Calculated properties

At the DFT (PBE) level, Nb$_{3}$Sb$_{4}$Ta in Pmm2, no. 25 shows a volume of 21.8 Å³/atom.
When unstrained Na2O3Pt (Fddd) is measured, the volume is 11.17 Å³/atom (diffraction). According to PET-MAD-S 1.6 (machine-learned potential), Na$_{2}$O$_{3}$Pt in Fddd, no. 70 (-2% biaxial strain parallel to (001)) has a volume of 10.8 Å³/atom.
According to PBE+D3(BJ), S$_{6}$Se$_{2}$Sn$_{3}$V in P2/m, no. 10 (+1.6% biaxial strain parallel to (001)) has a volume of 22.2 Å³/atom.
According to DFT (PBE), Lu$_{4}$MgPd$_{2}$Zn in R-3m, no. 166 (+1.2% biaxial strain parallel to (0001)) has a volume of 21.9 Å³/atom.
Experiment gives KZnF3 (Pm-3m) a volume of 13.29 Å³/atom (diffraction). According to r2SCAN+D4, potassium trifluorozincate fluoroperovskite has a volume of 13.2 Å³/atom.
Experimentally, unstrained Ga4Ti5 (P63/mcm) has a volume of 16.21 Å³/atom (diffraction). At the DFT (r2SCAN) level, Ga$_{4}$Ti$_{5}$ in P6$_{3}$/mcm, no. 193 (-0.8% biaxial strain parallel to (0001)) shows a volume of 15.7 Å³/atom.
At the SevenNet-0 (machine-learned potential) level, Ir$_{2}$O$_{8}$RuTi in Cmm2, no. 35 shows a volume of 10.9 Å³/atom.
According to MACE-MPA-0 (machine-learned potential), Al$_{10}$Ba$_{10}$BiIn in Pmm2, no. 25 has a volume of 32.8 Å³/atom.
According to PET-MAD-S 1.6 (machine-learned potential), InSe (indium(II) selenide) in Pnnm, no. 58 (remark: doubtful: it relaxed to a cell whose proportions differ from the given one's by over 8%) has a volume of 27.6 Å³/atom.
According to PET-OMAD-S+D3(BJ) (machine-learned potential), Ga$_{4}$N$_{3}$P in Imm2, no. 44 has a volume of 13.1 Å³/atom.
According to rev-vdW-DF2, HfTe$_{4}$W in P2/m, no. 10 has a volume of 27.0 Å³/atom.
At the DFT (PBE) level, FeSbO$_{4}$ (iron(III) antimonate) in F222, no. 22 shows a volume of 12.8 Å³/atom.
In experiments on AlCu2Ti (Fm-3m), the volume is 13.66 Å³/atom (diffraction). At the MACE-MPA-0 (machine-learned potential) level, AlCu$_{2}$Ti in P4mm, no. 99 shows a volume of 14.0 Å³/atom.
According to SevenNet-l3i5 (machine-learned potential), Hf$_{2}$O$_{8}$TiZr in Pmm2, no. 25 has a volume of 11.2 Å³/atom.
According to PET-OMat-S (machine-learned potential), MnFeGe2 in P6/mmm (+1% biaxial strain in the (0001) plane) has a volume of 15.0 Å³/atom.
At the DFT (PBE) level, SiGe in Cm (-0.8% uniaxial strain along [010]) shows a volume of 22.0 Å³/atom.